With DFT (r2SCAN), we obtain for W3CrO12 (space group Cm) (at 10 GPa) a unit-cell parameter a of 10.41 Å, a cell parameter along the b axis of 10.46 Å, a length of lattice vector c of 3.808 Å, a crystallographic density D_x of 6.370 g cm⁻³, an avg. NN distance r_NN of 1.751 Å and a smallest first-neighbour distance of oxygen of 1.595 Å.
With DFT-PBEsol, we obtain for intermetallic UAl2 (space group Fd-3m, #227) a unit-cell parameter a of 7.614 Å, a crystallographic density D_x of 8.789 g cm⁻³, an avg. NN distance r_NN of 2.847 Å, a smallest first-neighbour distance of aluminum of 2.692 Å and a longest Al bond length in the first coordination shell of 2.692 Å. Measurements on UAl2 (Fd-3m) find a = 7.811 Å (fcc) and a density of 8.1 g/cm³ (293 K).
Calculations on In7Te10 (space group R32) (at 3 GPa) with DFT (r2SCAN) yield a unit-cell parameter a of 14.56 Å, a length of lattice vector c of 18.66 Å, a crystallographic density D_x of 6.048 g cm⁻³, an avg. NN distance r_NN of 2.755 Å, a smallest first-neighbour distance of tellurium of 2.716 Å and a longest Te bond length in the first coordination shell of 2.847 Å. When In7Te10 (R32) at ambient pressure is measured, a = 14.873, c = 18.91 Å (diffraction).
Calculations on Ge2Si2C (space group Imm2, #44) with DFT (r2SCAN) yield a unit-cell parameter a of 3.602 Å, a cell parameter along the b axis of 3.635 Å, a length of lattice vector c of 25.93 Å, a crystallographic density D_x of 4.177 g cm⁻³, an avg. NN distance r_NN of 2.170 Å and a smallest first-neighbour distance of silicon of 2.036 Å.